Ru<sub>5</sub>BaP<sub>3</sub> (Cmcm) by PBE → E<sub>form</sub> -0.47 eV/atom
BaV3S6I2 (P321) by r²SCAN → atomic volume 29.7 A^3/atom
Ni2SnS4 (Cmmm) by r²SCAN → total magnetic moment per atom 0.00 μB/atom
AlMg<sub>2</sub>Si<sub>2</sub>N<sub>5</sub> (Cc) by r²SCAN → atomic volume 10.5 A^3/atom
BaCaZr2O6 (Pmc21) by r²SCAN → ρ 5.42 g/cm^3, formation energy ΔE<sub>cp</sub> relative to the most competing phases 42 meV/atom, cohesive energy E<sub>c</sub> 6.81 eV/atom
SrFe2As2 (I4/mmm) by PBE → atomic volume 18.9 A^3/atom; vs observed: volume 19.04 Å³/atom (diffraction)
Ca<sub>2</sub>BaN<sub>2</sub> (P-3m1) by r2SCANh → atomic volume 19.9 A^3/atom
TlNa<sub>5</sub>Se<sub>4</sub> (I222) by HSE06 → total magnetic moment per atom 0.00 μB/atom